DFT results

We ran DFT-HSE06 on LiAg2Si [Fm-3m, cubic] and found that its volume per atom is 15 Å³ per atom.
When Ba4SSe3 [Cmmm] is calculated with DFT-r2SCAN, the volume per atom is 36 Å³ per atom.
When Ba3InO [Pm-3m] is calculated with DFT-PBEsol, the volume per atom is 32 Å³ per atom.
When HfSSe [P-3m1, trigonal] is calculated with optB88-vdW, the volume per atom is 24 Å³ per atom.
We ran DFT (LDA) on NiAs-type TiS and found that its volume per atom is 14 Å³ per atom. Measurements on it find a volume of 15.18 Å³/atom (diffraction).
We ran DFT-HSE06 on Zr5Mo [C2/m, monoclinic] (+1.2% biaxial strain in the (001) plane) and found that its volume per atom is 22 Å³ per atom.
When K2AgSbO4 [I-4] (-1% biaxial strain in the (001) plane) is calculated with DFT-PBEsol, the volume per atom is 18 Å³ per atom.
We ran r2SCAN-L on Y2AlSi2 [C2/m, monoclinic] and found that its volume per atom is 20 Å³ per atom. Experiment gives Y2AlSi2 (Immm) a volume of 20.17 Å³/atom (diffraction).
When MgZn4Te5 [I-4, tetragonal] is calculated with MACE-MPA-0 (machine-learned potential), the volume per atom is 31 Å³ per atom.
We ran DFT-PBEsol on TiMo2Si2C5 [P3m1, trigonal] and found that its volume per atom is 12 Å³ per atom.
When AuMnO2 [C2/m] is calculated with DFT-PBEsol (remark: not the ground state), the volume per atom is 12 Å³ per atom.
When CsMg4SbBi2 [P4/mmm, tetragonal] is calculated with DFT-PBEsol, the volume per atom is 32 Å³ per atom.